Measurements on LiNbO3 (ferroelectric, congruent, R3c) find an optical gap of 3.94 eV (UV-VIS absorption).
Task: estimate the RPBE result for paraelectric LN.
Answer: theoretical E_gap 2.53 eV

Task: estimate the DFT-r2SCAN result for Cr2HfTiN4 (P2/m) (remark: doubtful).
Answer: magnetic moment 0.51 μB/atom